With PBEsol, we obtain for CaCd2As2 [P-3m1] a volume of 24 Å³ per atom. In the lab, CaCd2As2 (P-3m1) shows a volume of 23.99 Å³/atom (diffraction).
Calculations on ordered InP0.6As0.4 [I-4m2] with LAK yield a volume of 28 Å³ per atom.
With PBE, we obtain for ordered In0.5Ga0.5Sb [P3m1] a volume of 33 Å³ per atom.
Calculations on PtPd3Ge4 [Pm] ((001) plane strained biaxially by -3%) with PBE yield a volume of 17 Å³ per atom.